At the DD-RSH-CAM level, Pm2O3 (P-3m1) (remark: 4f levels left out) shows a calculated minimum direct band gap of 6.743 eV. At the HSE06 hybrid DFT level, ZnZrN₂ (zinc zirconium nitride) (No. 141) shows a calculated minimum direct band gap of 2.524 eV and a harmonic average of the effective mass of holes over crystal directions of 0.524 m0. At the SCAN0 level, Pb3 S2 Se4 Zn3 (No. 156) shows a calculated minimum direct band gap of 2.093 eV. At the SCAN level, C4O2Se4 (P21/c) (on the lattice of C4O2S4) shows a calculated minimum direct band gap of 2.717 eV. At the vdW-DF-C09 level, tetragonal BaTiO₃ (No. 99) shows a calculated minimum direct band gap of 2.151 eV. Experiment gives it a smallest direct gap of 3.05 eV (tetragonal, single crystal, 298 K, from k^2 extrapolation, optical absorption edge). At the HSE06 hybrid DFT level, Y3Ta2N5O2 (I4/mmm) (at 5 GPa) shows a calculated minimum direct band gap of 1.368 eV. At the GGA-PBEsol level, Ge1 Mg2 P4 Sn1 (No. 82) shows a calculated minimum direct band gap of 1.482 eV. At the PBE0-1/3+SOC level, Br2 I1 K1 (No. 166) shows a calculated minimum direct band gap of 4.204 eV. According to GW (G0W0@LDA), ScF₃ (scandium fluoride) (No. 221) (-3% uniaxial strain along [110]) has a calculated minimum direct band gap of 11.60 eV. At the M08-HX level, H4NI (P4/nmm) shows a calculated minimum direct band gap of 6.803 eV. At the TASK level, Mg2 S4 Te1 Zn3 (No. 160) shows a calculated minimum direct band gap of 1.657 eV. According to B3PW91, SnO (tin oxide) (No. 31) (+2.25% shear strain between [100] and [001]) has a calculated minimum direct band gap of 3.227 eV. In the lab, unstrained SnO (P4/nmm) shows a smallest direct gap of 2.5 eV. According to DD-RSH-CAM, LiNbO₃ (lithium niobium oxide) (No. 99) has a calculated minimum direct band gap of 5.431 eV. As measured, LiNbO3 (R3c) has a smallest direct gap of 4.12 eV (optical absorption). According to N12-SX, B1 I3 (No. 176) (at 6 GPa) has a calculated minimum direct band gap of 2.824 eV. At the HSE06 hybrid DFT level, Hg1 Mg3 S3 Te1 (No. 160) (on the lattice of HgCd3S3Te) shows a calculated minimum direct band gap of 0.885 eV. At the HSE06@PBE level, InAl2As3 (Imm2) (+2% uniaxial strain along [001], other dimensions held) shows a calculated minimum direct band gap of 1.626 eV. According to ωB97X, C₂H₈IN (No. 12) has a calculated minimum direct band gap of 10.08 eV. At the DFT-LDA level, Ag4 S1 Se3 Te4 Y4 (No. 6) shows a calculated minimum direct band gap of 1.477 eV. At the HSE06 hybrid DFT level, C3 Si2 (No. 12) (-1% uniaxial strain along [100]) shows a calculated minimum direct band gap of 2.510 eV. According to r2SCAN meta-GGA, zinc-blende CdSe has a calculated minimum direct band gap of 1.024 eV. Measurements on CdSe (F-43m) find a band gap of 1.7 eV (sphalerite, 300 K, direct). According to HSE06 hybrid DFT, As1 Ga2 O7 P1 Zn1 (No. 146) has a calculated minimum direct band gap of 4.199 eV. At the AM05 level, I1 Li1 O2 (No. 15) shows a calculated minimum direct band gap of 0.810 eV. According to TASK, Cd1 Cl2 Ge2 O2 (No. 12) has a calculated minimum direct band gap of 3.495 eV. At the HSE06 hybrid DFT level, ZnGa₂O₄ spinel (+0.8% uniaxial strain along [001]) shows a calculated minimum direct band gap of 4.524 eV, an E_strain of 0.276 meV per atom and a σ_uniaxial (tensile > 0) of 1.224 GPa. At the r2SCAN meta-GGA level, Ge1 Si13 (No. 8) (at 1 GPa) shows a calculated minimum direct band gap of 0.914 eV. According to optPBE-vdW, NaScS2 (R-3m) (+1.5% uniaxial strain along [11-20]) has a calculated minimum direct band gap of 2.335 eV. At the HSE06+D3 level, C6H10N2O4 (Ibam) shows a calculated minimum direct band gap of 2.502 eV. According to GGA-PBEsol, CsScTe₂ (cesium scandium telluride) (No. 40) (on the lattice of CsAlTe2) has a calculated minimum direct band gap of 1.245 eV. At the DD-r2SCANH level, O2 Te1 (No. 15) (+4.5% shear strain between [100] and [010]) shows a calculated minimum direct band gap of 5.572 eV. Experimentally, unstrained O2 Te1 (alpha-O2 Te1 (paratellurite), P41212) has a smallest direct gap of 3.79 eV (powder, diffuse reflectance spectroscopy). According to DFT-LDA, Tl2VSCl5 (I4mm) (+2% biaxial strain in the (001) plane) has a calculated minimum direct band gap of 0.598 eV. According to r2SCAN-L, BiGa₂AlN₄ (bismuth gallium aluminum nitride) (No. 82) has a calculated minimum direct band gap of 1.471 eV. At the HSE06+D3(BJ) level, O3 Sb2 (No. 11) (at 8 GPa) shows a calculated minimum direct band gap of 3.083 eV. When O3 Sb2 (orthorhombic, Pccn) at ambient pressure is measured, the optical gap is 3.3 eV.